Simulation summary

Experiment gives BeO (P63mc) at ambient pressure a volume of 6.90 Å³/atom (diffraction). When wurtzite BeO in P63mc (at 12 GPa) is calculated with DFT-LDA, the volume is 6.3 Å³ per atom.

As measured, TaN (phase not stated) has a resistivity of 135 μΩ cm (298 K). We ran r²SCAN on TaN in P6₃/mmc and found that its resistivity at 300 K is 20.5 μΩ cm.

We ran mBJ on InAlZnSe₄ in I4̄ and found that its mean electron mass is 0.24 electron masses.

When K₄H₃Cl in Pm3̄m is calculated with GGA-PBEsol (remark: doubtful), the hole mass (harmonic mean over directions) is 1.678 m_e.

When ZrVC2 in R-3m is calculated with r²SCAN, the resistivity from phonons at 300 K (in the basal plane) is 72.72 μΩ cm, the resistivity from phonons at 300 K (along c) is 43.93 μΩ cm, the electron-phonon coupling constant λ is 1.069 and the electrons' mean free path at 300 K is 2.113 nm.

Experimentally, unstrained Ag (Fm-3m) has a volume of 17.05 Å³/atom (293 K, diffraction). We ran r²SCAN on Ag (+0.75% (001) biaxial strain) (remark: doubtful: the k-mesh, or the interpolation on it, may be too coarse) and found that its volume is 17.3 Å³ per atom.

As measured, Ga2S3 (Cc) has a volume of 21.34 Å³/atom (294 K, diffraction). When monoclinic Ga2S3 in Cc is calculated with GGA-PBEsol, the volume is 21.2 Å³ per atom.

Measurements on BeS (F-43m) at ambient pressure find a band gap of 5.5 eV. We ran GGA-PBE on B3 BeS (at p = 9 GPa) and found that its computed band gap is 3.83 eV.

When Ga2AlN3 in P3m1 (+3% biaxial strain in the (0001) plane) is calculated with GGA-PBE, the volume is 11.9 Å³ per atom.

When Hg2SSe in P3m1 is calculated with Stillinger-Weber (force field), the bulk modulus is 59 GPa.

When YScGa2N4 in P4mm is calculated with HSE03, the computed smallest direct gap is 1.356 eV.

When PtHfSi in F4̄3m is calculated with AM05+SOC, the hole mass (harmonic mean over directions) is 0.821 m_e.